First-principles data

When layered alpha-lithium aluminum oxide (+0.5% uniaxial strain along [0001]) is calculated with rigid-ion Morse (force field), the energy difference ΔE with respect to the unstrained lattice is 0.155 meV per atom and the axial stress under uniaxial loading (tensile positive) is 1.242 GPa.
We ran PW91 on bismuth sodium titanate (space group P4mm, No. 99) (+1.5% biaxial strain in the (001) plane) and found that its energy difference ΔE with respect to the unstrained lattice is 1.672 meV per atom and its average in-plane normal stress (+ tensile, − compressive) is 1.484 GPa.
When NbWC (space group P4/nmm, No. 129) is calculated with MACE-MPA-0 (machine-learned potential), the E<sub>form</sub> is -0.32 eV per atom.
When Co<sub>2</sub>PdNi (space group P2<sub>1</sub>/m, No. 11) is calculated with r²SCAN (remark: doubtful: it includes the strain energy of another functional's geometry), the E<sub>form</sub> is 0.06 eV per atom.
We ran PBEsol on Sc<sub>3</sub>In<sub>3</sub>GaN<sub>7</sub> (space group R3m, No. 160) (+1.5% biaxial strain in the (0001) plane) and found that its calculated direct band gap is 0.925 eV.
When KSe<sub>3</sub>Cl (space group R3m, No. 160) is calculated with PBEsol, the crystallographic density D<sub>x</sub> is 3.380 g/cm3, the ⟨d<sub>NN</sub>⟩ is 2.631 Å, the a is 7.439 Å, the cell length c is 9.578 Å and the first-shell ⟨d⟩ at the Se site is 2.422 Å.
When ordered IrGe<sub>0.25</sub>Si<sub>0.75</sub> (space group R3, No. 146) is calculated with LDA, the crystallographic density D<sub>x</sub> is 14.48 g/cm3, the ⟨d<sub>NN</sub>⟩ is 2.465 Å, the a is 6.676 Å, the cell length c is 8.253 Å and the avg. NN distance at the Ir site (13 neighbors) is 2.726 Å.
We ran PBEsol on indium antimonide (space group P-6m2, No. 187) and found that its mean atomic volume is 26.0 A^3/atom. In the lab, InSb (F-43m) shows a volume of 33.85 Å³/atom (diffraction).
When Cu<sub>3</sub>TaAs<sub>2</sub>I<sub>2</sub> (space group Cmm2, No. 35) (at 6 GPa) is calculated with LDA+U, the mean atomic volume is 20.6 A^3/atom.
We ran PBEsol on AlBiO4 (space group P-421m) and found that its crystallographic density D<sub>x</sub> is 7.265 g/cm3, its ⟨d<sub>NN</sub>⟩ is 1.953 Å, its a is 4.827 Å, its cell length c is 5.885 Å and its avg. NN distance at the Bi site (6 neighbors) is 2.094 Å.
We ran rVV10 on ZnGe<sub>2</sub>HfO<sub>5</sub> (space group P3m1, No. 156) and found that its crystallographic density D<sub>x</sub> is 5.688 g/cm3, its ⟨d<sub>NN</sub>⟩ is 2.046 Å, its a is 3.250 Å and its avg. NN distance at the Hf site (6 neighbors) is 2.117 Å.
When MgZn6O7 (space group R3m) (+2% biaxial strain in the (0001) plane) is calculated with PBEsol+D3(BJ), the conduction-band effective mass is 0.16 mₑ.
When ordered RuGe<sub>0.25</sub>Si<sub>0.75</sub> (space group R3, No. 146) (+4.5% uniaxial strain along [0001], other dimensions held) is calculated with MACE-MPA-0 (machine-learned potential), the energy difference ΔE with respect to the unstrained lattice is 24.55 meV per atom and the axial stress under uniaxial loading (tensile positive) is 11.98 GPa.
When Ru2CoPtSi8 (space group P2/m) is calculated with PET-OMat-S (machine-learned potential) (remark: without LO-TO splitting), the highest Γ-point phonon frequency is 369 cm^-1.
When monoclinic silver antimony sulfide (space group C2/c, No. 15) (+1.5% uniaxial strain along [001], other dimensions held) is calculated with PBE, the conduction-band effective mass is 0.63 mₑ.
When CsBe<sub>2</sub>BO<sub>3</sub>F<sub>2</sub> (space group R32, No. 155) is calculated with PBEsol, the static k value is 5.3.
We ran r²SCAN on HfCoNiSi<sub>2</sub> (space group I-4m2, No. 119) (remark: doubtful: it includes the strain energy of another functional's geometry) and found that its energy relative to the ordered P4/nmm structure is 30.18 meV per atom.
We ran HSE06 on Sr<sub>2</sub>ZrSnO<sub>6</sub> (space group I4/m, No. 87) (+1% biaxial strain in the (110) plane) and found that its calculated band gap is 5.81 eV.
We ran LAK on In3AlAs4 (space group Amm2) (remark: doubtful: it includes the strain energy of another functional's geometry) and found that its total energy with respect to the Cm configuration with 42% unlike-atom pairs is 6.447 meV per atom.
We ran PET-OMAD-S (machine-learned potential) on Al3As2Sb (space group Imm2) and found that its wavenumber of the lowest-lying optical phonon at the Brillouin zone centre (negative if imaginary) is 73.93 cm^-1.
When TiIrO<sub>4</sub> (space group I-4m2, No. 119) (+2% uniaxial strain along [110]) is calculated with CHGNet 0.3.0 (machine-learned potential), the mean atomic volume is 12.1 A^3/atom.
We ran PBE on TiSiC<sub>2</sub> (space group P3m1, No. 156) (at 9 GPa) (remark: doubtful) and found that its m<sub>h</sub>* (harmonic average over directions) is 0.719 mₑ.
When In<sub>3</sub>NAsSb (space group P3m1, No. 156) (+1.6% biaxial strain in the (0001) plane) is calculated with LDA, the calculated band gap is 0.00 eV.
When Mn<sub>2</sub>P<sub>2</sub>S<sub>3</sub>Se<sub>3</sub> (space group R3, No. 146) is calculated with r²SCAN+rVV10, the calculated band gap is 1.70 eV.
We ran RPBE on cadmium indium telluride (space group P1, No. 1) (remark: doubtful: it includes the strain energy of another functional's geometry) and found that its energy relative to the ordered I-4 structure is 6.558 meV per atom.
We ran RPBE on CdScInO<sub>4</sub> (space group R3m, No. 160) (+3% uniaxial strain along [0001], other dimensions held) and found that its calculated band gap is 1.21 eV.
When V<sub>2</sub>NbTa<sub>2</sub>C<sub>5</sub> (space group Immm, No. 71) (+1.2% uniaxial strain along [010]) is calculated with PBE, the mean atomic volume is 10.6 A^3/atom.
When Ga<sub>2</sub>NP (space group P3m1, No. 156) is calculated with LDA, the DOS within ~0.2 eV of E<sub>F</sub> is 0.081 states/eV per atom.
We ran Tersoff (force field) on ordered Ge<sub>0.75</sub>Si<sub>0.25</sub> (space group C2/m, No. 12) (+0.8% biaxial strain in the (100) plane) and found that its mean atomic volume is 22.2 A^3/atom.
We ran MACE-MPA-0 (machine-learned potential) on MoPd<sub>2</sub>Co<sub>3</sub>Si<sub>3</sub> (space group Amm2, No. 38) and found that its VRH shear modulus G is 80.00 GPa, its Hill-averaged Young's modulus is 212.6 GPa, its isotropic Poisson ratio (VRH) is 0.329, its longitudinal wave velocity of the polycrystalline aggregate is 6.079 km/s, its polycrystalline transverse sound velocity is 3.070 km/s and its Debye characteristic temperature from elastic data is 442.9 K.
When Zr<sub>4</sub>C<sub>3</sub>N (space group Pm-3m, No. 221) is calculated with LDA, the mean atomic volume is 12.3 A^3/atom.
When ordered In<sub>0.5</sub>Ga<sub>0.5</sub>P (space group P3m1, No. 156) (+3.6% shear strain between [1-100] and [11-20]) is calculated with PET-OMat-S (machine-learned potential), the energy difference ΔE with respect to the unstrained lattice is 3.217 meV per atom and the σ<sub>shear</sub> is 1.261 GPa.